CaMgNH [#119]
functional: PET-MAD-S 1.6 (machine-learned potential)
formation energy: -0.7 eV per atom

thiogallate-type CdAl$_{2}$S$_{4}$, biaxial ε$_{∥}$ = -1%, (110) plane
functional: rev-vdW-DF2
volume: 22 Å³ per atom
observed: unstrained CdAl2S4 (I-4): volume = 22.82 Å³/atom (diffraction)